Calculated properties

| compound | symmetry | case | method | volume [Å³ per atom] | observed |
|---|---|---|---|---|---|
| tetragonal Zr$_{4}$Mo$_{3}$ | I4/mmm | - | r²SCAN | 19.5 | - |
| cubic K$_{2}$TeBr$_{6}$ | Fm$\bar{3}$m | -2% uniaxial deformation along [001] | HSE | 35.5 | unstrained K2TeBr6 (Fm-3m): volume 34.47 Å³/atom (diffraction) |
| triclinic C$_{10}$H$_{12}$N$_{2}$O$_{4}$ | P$\bar{1}$ | - | r2SCAN+D3(BJ) | 8.6 | volume 9.23 Å³/atom (294 K, diffraction) |
| TaNb2N3 | Immm | at 3 GPa | SevenNet-l3i5 (machine-learned potential) | 10.9 | - |